Computed values

Li2VF5 (space group C2/c)
functional: r²SCAN+U, Reuss's bound at 300 K
K_R (300 K, r2SCAN+U): 50.9 GPa

rhombohedral NiPtF₆ (space group R-3)
functional: r²SCAN+U, Reuss's bound at 300 K
K_R (300 K, r2SCAN+U): 39.7 GPa

CaWO4 (space group I41/a)
functional: r²SCAN+U, Reuss's bound at 300 K
K_R (300 K, r2SCAN+U): 79.3 GPa
experiment: bulk modulus = 77 GPa (scheelite, powder, high-pressure X-ray diffraction)